DFT results

cubic MnTe in #225
functional: LDA
remark: not the ground state
density of states N(E) averaged over approximately EF ± 0.2 eV: 0.641 states/eV per atom
Fermi velocity averaged over the Fermi surface: 5.552 10⁵ m/s
degree of spin polarisation around EF: -28.61 %
GH: 37.70 GPa
Hill-averaged Young's modulus: 92.51 GPa
second-order elastic constant C11: 137.5 GPa
experiment: MnTe (F-43m): Young's modulus 34 GPa (film, nanoindentation on the)

orthorhombic Ti2Mo2CN in #44, biaxial ε∥ = +1.6%, (100) plane
functional: PBEsol
density of states N(E) averaged over approximately EF ± 0.2 eV: 0.735 states/eV per atom
strain energy: 9.325 meV atom⁻¹
average in-plane stress (tensile positive): 7.502 GPa

cubic LiCrRu2 in #225
functional: PBE
density of states N(E) averaged over approximately EF ± 0.2 eV: 0.823 states/eV per atom
Fermi velocity averaged over the Fermi surface: 3.443 10⁵ m/s

trigonal MgCuSSe in #156
functional: vdW-DF-cx
density of states N(E) averaged over approximately EF ± 0.2 eV: 0.569 states/eV per atom
Fermi velocity averaged over the Fermi surface: 3.305 10⁵ m/s

NbMnSi in P-62m
functional: LDA
remark: doubtful: a missing or small moment may come from starting with too little spin, or none
density of states N(E) averaged over approximately EF ± 0.2 eV: 0.992 states/eV per atom
max. atomic spin moment ms: 0.000 Bohr magnetons

trigonal CrNiSe2 in #164, at a pressure of 2.5 GPa
functional: PBE
density of states N(E) averaged over approximately EF ± 0.2 eV: 0.605 states/eV per atom
Fermi velocity averaged over the Fermi surface: 3.418 10⁵ m/s
degree of spin polarisation around EF: 51.47 %
max. atomic spin moment ms: 2.577 Bohr magnetons

CdSnO2 in P4/nmm, at 4.5 GPa
functional: r2SCAN
density of states N(E) averaged over approximately EF ± 0.2 eV: 0.168 states/eV per atom

hexagonal La2Ni2I in #187, biaxial ε∥ = -0.75%, (11-20) plane
functional: PBEsol
density of states N(E) averaged over approximately EF ± 0.2 eV: 0.935 states/eV per atom
strain energy: 0.677 meV atom⁻¹
average in-plane stress (tensile positive): -0.480 GPa

trigonal PtTe2 in #164
functional: LDA
density of states N(E) averaged over approximately EF ± 0.2 eV: 0.415 states/eV per atom
Fermi velocity averaged over the Fermi surface: 5.913 10⁵ m/s

VW2S3Se3, atomically thin sheet
functional: PBEsol
density of states N(E) averaged over approximately EF ± 0.2 eV: 0.405 states/eV per atom
degree of spin polarisation around EF: 4.23 %
max. atomic spin moment ms: 0.321 Bohr magnetons

rhombohedral PbGe9 in #160
functional: PBE
density of states N(E) averaged over approximately EF ± 0.2 eV: 0.098 states/eV per atom

tetragonal Y2FeO4 in #139, at a pressure of 4 GPa
functional: PBEsol
density of states N(E) averaged over approximately EF ± 0.2 eV: 0.355 states/eV per atom
degree of spin polarisation around EF: -59.94 %
max. atomic spin moment ms: 2.411 Bohr magnetons

monoclinic HfTaNb2N4 in #12
functional: PBE
density of states N(E) averaged over approximately EF ± 0.2 eV: 0.314 states/eV per atom

tetragonal CdFeO2 in #123
functional: r2SCAN
density of states N(E) averaged over approximately EF ± 0.2 eV: 0.349 states/eV per atom
Fermi velocity averaged over the Fermi surface: 3.835 10⁵ m/s
degree of spin polarisation around EF: -63.67 %
max. atomic spin moment ms: 3.404 Bohr magnetons

cubic InAlO3 in #221, at a pressure of 6 GPa
functional: PBEsol
density of states N(E) averaged over approximately EF ± 0.2 eV: 0.240 states/eV per atom

NbVMn in Imma
functional: PBE
density of states N(E) averaged over approximately EF ± 0.2 eV: 1.002 states/eV per atom
degree of spin polarisation around EF: 26.05 %
max. atomic spin moment ms: 0.816 Bohr magnetons